Mg30ZnMnO32 in P4/mmm, no. 123 / r2SCAN+U (remark: the magnetic order is undecided) / max. atomic moment: 4.20 μ_B / magnetization: 0.10 T / lowest energy among non-FM spin configurations, referenced to FM: 0.0 meV per magnetic atom
Mg2ScCr3S8 in R-3m, no. 166 / r²SCAN / average volume per atom: 19.5 Å³ per atom
Ag3SnTe3 in R-3, no. 148 / r2SCAN+rVV10 / bulk elastic modulus: 41 GPa
SnTe in Pnma / r2SCAN+rVV10 / average volume per atom: 32.2 Å³ per atom [observed: SnTe (Fm-3m): volume 31.11 Å³/atom (diffraction)]
CaCu2V2O8 in P-1, no. 2 / r2SCAN+U / shear modulus: 34 GPa / Young's modulus E: 88 GPa
Sc2CuSi2 in C2/m, no. 12 / r²SCAN / average volume per atom: 16.5 Å³ per atom
CaCo2Si2 in I4/mmm / isotropic Eliashberg theory in r2SCAN / isotropic Eliashberg T_c: 0.0 K
HfCu in Cmcm, no. 63 / rev-vdW-DF2 / formation enthalpy: -0.13 eV atom⁻¹
SbSe2 in Cmc21 / AMSET without the carriers' screening of phonons (r2SCAN's bands fitted to HSE06's, with spin-orbit coupling) / relative contribution of polar optical phonons to electron scattering in the pure crystal at 600 K: 94 % / n-type power factor anisotropy at 600 K (AMSET, best-axis peak over worst-axis value at the same doping): 11.6 / peak n-type thermoelectric power factor S²σ at 600 K along the most favorable axis, from AMSET: 57.3 μW/(cm K²) / electron conductivity σ_n at 600 K (10¹⁹ electrons/cm³, AMSET): 60 S/cm / AMSET carrier mobility at an n-type doping level of 10¹⁹ cm⁻³ and T = 600 K: 38 cm² V⁻¹ s⁻¹
FeNi5P in P4/mmm, no. 123 / r²SCAN / shear modulus: 97 GPa / Young's modulus E: 253 GPa
Rb2Mn3O4 in C2/c, no. 15 / r²SCAN / average volume per atom: 15.8 Å³ per atom
Hf3ZnN in Pm-3m, no. 221 / r2SCAN+rVV10 / formation enthalpy: -0.83 eV atom⁻¹